DFT results

crystal, symmetry, system, functional, remark, average volume per atom [Å3/atom], experimental value
AlIr2Cu21, P2/m, -, PET-OMat-S (machine-learned potential), -, 12.2, -
Ta2VSnSe8, P3m1, -3% uniaxial strain along [11-20], rev-vdW-DF2, -, 22.5, -
CoCuO4, I4_1md, P = 12 GPa, r2SCAN, -, 8.5, -
Pd7Al, P-1, -, r2SCAN, -, 14.7, -
Co6Pd5Ni, Immm, -, EAM (force field), doubtful: it relaxed to a cell whose proportions differ from the given one's by over 8%, 12.9, -
InCuO, Cmme, at 2.5 GPa, optB88-vdW, -, 16.4, -
A15 Nb3Sn, Pm-3n, -3% biaxial strain in the (110) plane, PET-OMat-S (machine-learned potential), -, 18.4, unstrained Nb3Sn (Pm-3n): volume 18.33 Å³/atom (diffraction)
SbGaS2Se, Cmc2_1, -, rev-vdW-DF2, -, 25.3, -
orthoenstatite-type MgGeO3, -, -, HSE06, -, 11.3, "MgGeO3 (C2/c): volume 10.88 Å³/atom (293 K, diffraction)"
Y3Pd3CdPb2, Amm2, -, r2SCAN, -, 22.3, -
BeNaAgSiSe4, I-4, I-4 order with 100% unlike pairs, r2SCAN, -, 22.9, -
CuCd2GaS4, I-42m, uniaxially strained by -1% along [001], r2SCAN, -, 21.8, -
Hg2CdSeTe2, P3m1, -, LDA, -, 31.2, -
ordered Hg0.25Zn0.75Se0.5Te0.5, R3m, -, r2SCAN, -, 27.2, -
Si3C4, C2/m, -, PBEsol, -, 10.0, -
Fe5GaIn2, P4/mmm, P = 15 GPa, SevenNet-0 (machine-learned potential), doubtful: it relaxed to a cell whose proportions differ from the given one's by over 8%, 12.8, -
YMgAl4, F-43m, -, SevenNet-0 (machine-learned potential), -, 19.5, -
YSO, P1, -, BLYP, -, 19.3, -
C3I3N3, R-3c, P = 3 GPa, r²SCAN+rVV10, -, 18.7, -
Y2Ag2Cd3, C2/m, -, HSE06, -, 23.0, -
Fr2KGaCl6, Fm-3m, -, r2SCAN, -, 31.2, -
W2MoCo3, Pmm2, -2.4% biaxial strain parallel to (010), PBEsol, -, 12.7, -
ScMn2Ge4, I4/mmm, -, HISS, -, 17.7, -
Na2SrO2, P-3m1, -, mBEEF, doubtful: the cell isn't fully relaxed, 15.1, -
TaCo5, Cmmm, moments aligned ferromagnetically, PBEsol, -, 11.2, -
phi-AgIn2, I4/mcm, -0.75% uniaxial strain along [001], PBEsol, -, 21.6, unstrained AgIn2 (I4/mcm): volume 22.17 Å³/atom (diffraction)
KNa2YCl6, R3, -, HSE06, -, 28.8, -
Ga5Al2As5Sb2, R3m, -, r2SCAN, -, 24.6, -
ordered Ca0.8Sr0.2Te, R-3m, -, PET-MAD-S 1.6 (machine-learned potential), -, 33.5, -
InBPSb, P3m1, -, MACE-MPA-0 (machine-learned potential), -, 22.4, -
Ti2NbSb, Ama2, -1.5% biaxial strain parallel to (001), PET-OMat-S (machine-learned potential), -, 17.9, -
Zn7S5SeTe, R3m, uniaxially strained by +0.5% along [0001], Stillinger-Weber (force field), -, 21.8, -